First-principles data

| Crystal | Symmetry | Case | Theory | Theoretical E_g [eV] | experiment |
|---|---|---|---|---|---|
| Ga7N3SbAs3 | R3 | - | DFT-LDA | 0.18 | - |
| monoclinic CoPt7Ge2 | Cm | - | r²SCAN+rVV10 | 0.00 | - |
| orthorhombic Al5AsSb4 | Imm2 | - | DD-r²SCANH | 1.65 | - |
| monoclinic AsOF | Cc | - | rVV10 | 3.83 | - |
| Sc3InN4 | I4/mmm | +2% uniaxial strain along [001] | HSE06 hybrid DFT | 1.58 | - |
| triclinic In2SnTe2S3 | P1 | - | HSE06 hybrid DFT | 1.56 | - |
| HfO2 | Pbcn | - | rev-vdW-DF2+U | 4.68 | HfO2 (phase not stated): band gap 5.55 eV |
| rhombohedral CdGa4P4Se | R3m | uniaxial strain ∥ [0001]: +1%, transverse dimensions constant | HSE06 hybrid DFT | 2.06 | - |
| tetragonal Ta2AuAl | I4/mmm | - | DFT (PBEsol) | 0.00 | - |
| hexagonal Y2ScAl6 | P6/mmm | at the lattice parameters of Y2ScGa6 | HSE06 hybrid DFT | 0.00 | - |
| trigonal TiRe3S6Te2 | P3m1 | - | DFT-LDA | 0.00 | - |
| tetragonal NaLiTe | P4/nmm | - | HSE06 hybrid DFT | 3.11 | - |
| tetradymite (Bi2Te2S) | R-3m | -3% strain applied along the [11-20] axis | DD-r²SCANH+SOC | 0.20 | unstrained Bi2Te2S (R-3m): band gap 0.22 eV (polycrystal, from the Seebeck coefficient against temperature) |
| monoclinic InScAlN3 | C2/m | - | RS-DDH | 3.15 | - |
| Ba2MgF6 | I4/mmm | +0.75% biaxial strain in the (001) plane | DFT (PBEsol) | 7.00 | - |
| rhombohedral BaTiO3 | R3m | +1.6% biaxial strain in (11-20), no Poisson relaxation | HSE06 hybrid DFT | 4.14 | unstrained BaTiO3 (tetragonal perovskite): band gap 3.2 eV (approximate value) |
| Ba2InO3Cl | P4/nmm | - | r2SCAN meta-GGA | 2.65 | - |
| rhombohedral LiRuF6 | R-3 | - | r2SCAN meta-GGA | 1.89 | - |
| triclinic SrLiAuGeS2Se2 | P1 | - | HISS | 2.12 | - |
| rhombohedral BaLa2SnO6 | R3 | - | DD-r²SCANH | 5.83 | - |
| MgCd3Te3Se | Pm | - | HSE06 hybrid DFT | 1.68 | - |
| AlIn2Se2S2 | C2/m | - | HSEsol | 0.00 | - |
| Au2Ga2P2SbAs | P2 | - | sX-LDA | 0.00 | - |
| trigonal Ba2SH2 | P-3m1 | at 4.5 GPa | HSE06 hybrid DFT | 3.00 | - |